Simulation summary

Compound & Space group & Case & Theory & Result & experiment \\
\hline
Li4Cl3Br & C2/m & - & DFT-PBEsol & length of lattice vector a 12.08 Å; cell parameter along the b axis 3.645 Å; unit cell dimension c 6.321 Å; density 2.594 g/cm³; mean nearest-neighbour distance 2.527 Å; β angle of the conventional unit cell 100.0 deg & - \\
wurtzite ZnS & P63mc, no. 186 & gold-for-zinc substitution (AuZn), dopant: Au, 5.56% & DFT-PBEsol & length of lattice vector a 3.782 Å; unit cell dimension c 6.254 Å; mean distance between the dopant and its 4 nearest neighbours 2.430 Å; atomic volume change ΔΩ/Ω0 0.626 % & - \\
rhombohedral ordered Ga0.4Al0.6As & R3m, no. 160 & - & DFT-PBE & length of lattice vector a 4.059 Å; unit cell dimension c 49.68 Å; density 4.182 g/cm³; mean nearest-neighbour distance 2.483 Å; shortest interatomic distance 2.481 Å & - \\
Sc3Al2N5 & Immm & - & DFT-PBEsol & length of lattice vector a 3.034 Å; cell parameter along the b axis 4.389 Å; unit cell dimension c 15.16 Å & - \\
PtNi3Si4 & Pm & Co substituting for Ni (site 2 of 3), under -1.2% of biaxial strain in the (010) plane (on the ordered crystal's own axes), 16.7% Co & DFT-PBE & length of lattice vector a 5.225 Å; cell parameter along the b axis 3.453 Å; unit cell dimension c 5.696 Å; mean distance between the dopant and its 10 nearest neighbours 2.478 Å; atomic volume change ΔΩ/Ω0 -0.601 % & - \\
WC-type NbN & P-6m2 & - & DFT-r2SCAN & length of lattice vector a 2.953 Å; unit cell dimension c 2.876 Å & a = 2.95, c = 2.772 Å (WC type, N-deficient, NbN0.80-NbN0.90) \\
trigonal ordered In0.5Ga0.5P0.5Sb0.5 & P3m1, no. 156 & -2.4% biaxial strain in the (0001) plane, indexed on the ordered cell & DFT-PBE & length of lattice vector a 4.187 Å; unit cell dimension c 7.139 Å & - \\
cubic GaB3P4 & P-43m, no. 215 & - & DFT-PBEsol & length of lattice vector a 4.762 Å; density 3.476 g/cm³; mean nearest-neighbour distance 2.041 Å; P–neighbour distance averaged over the 4 closest atoms 2.066 Å & - \\
trigonal Ge7C & P3m1, no. 156 & - & DFT-r2SCAN & length of lattice vector a 3.826 Å; unit cell dimension c 12.69 Å & - \\
monoclinic ordered Zr0.5Hf0.5Si & P21/m, no. 11 & - & DFT-PBEsol & length of lattice vector a 5.242 Å; cell parameter along the b axis 3.764 Å; unit cell dimension c 6.885 Å & - \\
TlSe-type InTlTe2 & I4/mcm & - & DFT-PBEsol & length of lattice vector a 7.999 Å; unit cell dimension c 7.325 Å; density 8.140 g/cm³ & a = 8.48, c = 7.189 Å (tetragonal TlSe-type (B37), powder, X-ray diffraction) \\
trigonal Ga2TlLa3In3 & P3, no. 143 & cadmium-for-gallium substitution (CdGa) (next to 3 In and 6 La), substitution level 1/6 & DFT-PBE & length of lattice vector a 7.890 Å; unit cell dimension c 4.624 Å; mean distance between the dopant and its 9 nearest neighbours 3.244 Å; atomic volume change ΔΩ/Ω0 1.003 % & - \\